Calculated properties

HSE06+D3(BJ) predicts that PtTaS2Se2 (space group No. 10) has a calculated band gap of 0.00 eV.
sX-LDA predicts that Al2InAs3 (aluminum indium arsenide) (space group No. 36) (+1.5% uniaxial strain along [001], other dimensions held) has a calculated band gap of 1.45 eV.
PBEsol+DMFT gives CoPSiO (space group No. 26) a calculated band gap of 0.00 eV.
TASK gives BiNbO4 (space group Cmc21) (-2% uniaxial strain along [010]) a calculated band gap of 3.21 eV. Experimentally, unstrained BiNbO4 (phase not stated) has a band gap of 3.5 eV.
r2SCAN predicts that α-PbO2-type GeO2 (space group No. 60) has a calculated band gap of 2.81 eV. Measurements on GeO2 (rutile, P42/mnm) find a band gap of 4.68 eV (10 K, optical absorption).
HSE06 predicts that the Rh-Pd compound RhPd3 (space group No. 12) has a calculated band gap of 0.00 eV.
r2SCAN predicts that the Mg-Y-Pt-Cu compound Mg3Y3PtCu2 (space group No. 189) (at 8 GPa) has a calculated band gap of 0.00 eV.
PBEsol gives CaWO3 (calcium tungsten oxide) (space group No. 74) a calculated band gap of 0.00 eV.
PBE0 gives RuF2I2 (space group No. 65) a calculated band gap of 1.94 eV.
HSE06 gives CsSnTe2 (space group I4/mcm) a calculated band gap of 0.00 eV.
LDA+U predicts that ScMnCl5 (scandium manganese chloride) (space group No. 15) (spins up-up-down-down) (remark: doubtful: it relaxed to a cell whose proportions differ from the given one's by over 8%) has a calculated band gap of 3.08 eV.
HSE06 predicts that Ca2MnBiO6 (calcium manganese bismuth oxide) (space group No. 12) (-1.6% uniaxial strain along [010]) has a calculated band gap of 0.00 eV.
rev-vdW-DF2 gives O (space group No. 166) (at 1.5 GPa) a calculated band gap of 0.75 eV.
HSE06 predicts that AlAuSiO4 (space group No. 82) has a calculated band gap of 2.15 eV.
r2SCAN gives MgAg2TeSe4 (space group P2/m) a calculated band gap of 0.00 eV.
HSE06 predicts that the U-Pd-Ga compound UPd2Ga3 (space group No. 191) (remark: not the ground state) has a calculated band gap of 0.00 eV.